Q: What does SevenNet-l3i5 (machine-learned potential) give for HgCuO₂ (P3m1) (remark: doubtful: it relaxed to a cell whose proportions differ from the given one's by over 8%)?
A: The E_form is -0.25 eV atom⁻¹.

Task: estimate the DFT-PBEsol result for AlGaGd₂O₆ (Cm).
Answer: average distance from the Gd site to its 6 nearest neighbors 2.334 Å

Task: estimate the DFT-PBEsol result for SrTiO₃ (STO) (P6₃/mmc) (+1.2% biaxial strain in the (0001) plane).
Answer: length of lattice vector a 5.616 Å, c 13.60 Å, calculated density 4.923 g cm⁻³, mean nearest-neighbour (NN) spacing 2.081 Å, shortest center-to-vertex distance in the Ti coordination polyhedron 1.902 Å and longest center-to-vertex distance in the Ti coordination polyhedron 2.010 Å
In the lab, unstrained SrTiO3 (Pm-3m) shows a density of 5.122 g/cm³ (293 K).

Task: estimate the PET-MAD-S 1.6 (machine-learned potential) result for Al₃B₅Si (Amm2).
Answer: modulus of rigidity (Hill average) 80.42 GPa and VRH-averaged elastic modulus E 206.9 GPa

Task: estimate the DFT-PBEsol result for a nanosheet of TaW₂S₅Se (remark: doubtful).
Answer: E_vac − E_F 5.51 eV

Task: estimate the DFT-PBE result for Mn₂YO₄ (I4₁/a) (remark: not the ground state).
Answer: magnetic moment 1.00 μB per atom

Task: estimate the DFT (r2SCAN) result for Sn₂AuLi (P3̄m1) (-1% uniaxial strain along [0001]).
Answer: average DOS within approximately ±0.2 eV of the Fermi level 0.333 states/eV per atom and average Fermi velocity 10.13 10⁵ m/s

Task: estimate the SevenNet-0 (machine-learned potential) result for wurtzite indium(III) phosphide.
Answer: mean atomic volume 26.3 A^3/atom
Experiment gives InP (F-43m) a volume of 25.27 Å³/atom (diffraction).

Q: What does DFT (r2SCAN) give for CuK₂Sb (Cmcm) (+2% biaxial strain in the (001) plane)?
A: The direction-averaged hole mass m_h (harmonic mean) is 1.424 m₀, the E_strained − E_unstrained is 2.537 meV atom⁻¹ and the average in-plane stress (tensile positive) is 0.648 GPa.

Q: What does WC give for beta-dimolybdenum nitride?
A: The average DOS within approximately ±0.2 eV of the Fermi level is 0.717 states/eV per atom.

Task: estimate the DFT-PBE result for Ti3Nb (Imm2) (-2% biaxial strain in the (100) plane).
Answer: longest center-to-vertex distance in the Ti coordination polyhedron 2.996 Å and ε_zz (z normal to the (100) plane) 1.423 %

Q: What does DFT-PBEsol give for Fe3AuZn2 (P-3m1)?
A: The mean atomic volume is 13.0 A^3/atom.

Q: What does rev-vdW-DF2 give for Sn₃CaO₄ (Cm)?
A: The calculated VBM–CBM gap is 1.06 eV.

Task: estimate the DFT-PBEsol result for Ni3SO6 (R3) (on the lattice of Ni3SeO6).
Answer: mean nearest-neighbour (NN) spacing 1.805 Å and average distance from the S site to its 6 nearest neighbors 1.744 Å

Task: estimate the DFT-PBE result for Yb2SO (P4/mmm).
Answer: B_0 78 GPa

Task: estimate the GFN1-xTB (tight binding) result for B₅P₃As₂ (R3m).
Answer: mean atomic volume 12.4 A^3/atom

Q: What does PET-MAD-S 1.6 (machine-learned potential) give for Bi₂Mg₂Ca (P3̄m1) (+3% uniaxial strain along [0001]) (remark: without LO-TO splitting)?
A: The highest Γ-point phonon frequency is 223 cm-1.

Task: estimate the rigid-ion Morse (force field) result for Ni₄SiGeO₈ (F4̄3m) (-1.5% biaxial strain in the (001) plane).
Answer: E_strained − E_unstrained 4.490 meV atom⁻¹ and average in-plane stress (tensile positive) -5.035 GPa

Q: What does revTPSS give for Co₃RuSi₈ (R3̄m) (at 2 GPa)?
A: The average DOS within approximately ±0.4 eV of the Fermi level is 0.334 states/eV per atom.

Task: estimate the DFT-PBEsol result for Ca2LaTaN4 (I-4m2).
Answer: mean atomic volume 14.0 A^3/atom

Task: estimate the PET-OMAD-S+D3(BJ) (machine-learned potential) result for SnCs₂GeBr₃Cl₃ (Pmmm) (-1.5% biaxial strain in the (001) plane).
Answer: E_strained − E_unstrained 3.222 meV atom⁻¹ and average in-plane stress (tensile positive) -1.127 GPa

Q: What does DFT-PBE give for fluorite-type Ga₂Pt (Fm3̄m) (+1.6% biaxial strain in the (001) plane, other dimensions held) (remark: without LO-TO splitting)?
A: The highest Γ-point phonon frequency is 156 cm-1.

Task: estimate the hybrid DFT (HSE06) result for ordered AlP₀.₅As₀.₅ (R3m) (on the lattice of Ga2PAs).
Answer: calculated VBM–CBM gap 2.03 eV

Q: What does DFT (LDA) give for ordered In₀.₅Ga₀.₅N (P3m1) (P3m1 order with 38% unlike pairs)?
A: The mean atomic volume is 13.1 A^3/atom.

Q: What does DFT-PBE give for AlGaInN₃ (Cm) (-2.4% biaxial strain in the (010) plane)?
A: The direction-averaged hole mass m_h (harmonic mean) is 0.553 m₀, the E_strained − E_unstrained is 14.95 meV atom⁻¹ and the average in-plane stress (tensile positive) is -7.705 GPa.

Q: What does DFT (r2SCAN) give for TaPb₂LaO₆ (C2/m) (+1.2% biaxial strain in the (001) plane)?
A: The longest center-to-vertex distance in the Ta coordination polyhedron is 2.025 Å and the ε_zz (z normal to the (001) plane) is -1.846 %.

Task: estimate the PBE+D3(BJ) result for MoReTe4 (Cm) (-1.5% uniaxial strain along [010]).
Answer: longest center-to-vertex distance in the Re coordination polyhedron 3.338 Å and strain averaged over the two transverse directions 0.573 %

Task: estimate the DFT-PBE result for ZnTiBi2 (P3m1).
Answer: calculated minimum direct band gap 0.713 eV

Task: estimate the PET-OMat-S (machine-learned potential) result for WMoO6 (P4/mmm).
Answer: modulus of rigidity (Hill average) 127.3 GPa, VRH-averaged elastic modulus E 316.8 GPa, stiffness matrix element C11 561.9 GPa, stiffness matrix element C12 29.41 GPa, stiffness matrix element C13 28.07 GPa and stiffness matrix element C33 561.5 GPa

Task: estimate the DFT (r2SCAN) result for chalcopyrite copper gallium selenide (I4̄2d) (-1.6% biaxial strain in the (001) plane).
Answer: calculated minimum direct band gap 0.596 eV
As measured, unstrained CuGaSe2 (I-42d) has a band gap of 1.68 eV (bulk).

Q: What does GFN1-xTB (tight binding) give for h-boron nitride (P6₃/mmc) (+2% uniaxial strain along [1-100], other dimensions held) (remark: doubtful)?
A: The direction-averaged hole mass m_h (harmonic mean) is 1.277 m₀.

Q: What does PW91 give for NiAgAl2 (R3m) (-1.5% biaxial strain in the (0001) plane) (remark: doubtful)?
A: The E_strained − E_unstrained is 4.246 meV atom⁻¹.